DFT results

r²SCAN+D4 predicts that CuGaAlO3(OH) (Pmn21) has a cell volume per atom of 9.2 Å³ per atom.
r2SCAN predicts that V3Si (trivanadium silicide) (P4_2/n) has an incompressibility of 194 GPa. Experimentally, V3Si (Pm-3n) has a bulk modulus of 176 GPa (300 K).
r2SCAN gives BaCu2O4 (Pnma) a formation energy per atom of -1.41 eV/atom.
r2SCAN gives Zr4BN (Cmmm) a modulus of elasticity in shear of 76 GPa and a Young modulus of 196 GPa.